{"formula": "GeHfN2O", "sg": "Cm", "xc": "DFT (PBE)", "volume [Å³ per atom]": 16.1}
{"formula": "IrPtCoAl3", "sg": "P4mm", "xc": "DFT (PBEsol)", "volume [Å³ per atom]": 13.0}
{"formula": "SnSiGe2", "sg": "P-4m2", "xc": "PET-OMAD-S (machine-learned potential)", "volume [Å³ per atom]": 24.6}
{"formula": "TiSnGe4O12", "sg": "C2", "xc": "DFT (PBEsol)", "volume [Å³ per atom]": 13.2}
{"formula": "MgSiO3", "sg": "Pnma", "xc": "rigid-ion Morse (force field)", "volume [Å³ per atom]": 8.7, "expt.": "volume 8.14 Å³/atom (298 K, diffraction)"}
{"formula": "CdZn3S3Te", "sg": "Pmm2", "xc": "DFT (PBE)", "volume [Å³ per atom]": 23.8}
{"formula": "AlIn2Ga3Sb6", "sg": "P31m", "xc": "DFT (PBEsol)", "volume [Å³ per atom]": 30.6}
{"formula": "Mg3SSe2", "sg": "I-4m2", "xc": "SevenNet-l3i5+D3(BJ) (machine-learned potential)", "volume [Å³ per atom]": 24.6}
{"formula": "FeNiSi4", "sg": "R-3m", "xc": "DFT (PBE)", "volume [Å³ per atom]": 13.2}
{"formula": "ScTiN2", "sg": "P4/mmm", "xc": "SevenNet-0 (machine-learned potential)", "volume [Å³ per atom]": 10.5}
{"formula": "HfGeSi2O8", "sg": "P21", "xc": "MACE-MPA-0 (machine-learned potential)", "volume [Å³ per atom]": 18.3}
{"formula": "Rb4MoSeS3", "sg": "R3m", "xc": "DFT (PBE)", "volume [Å³ per atom]": 35.4}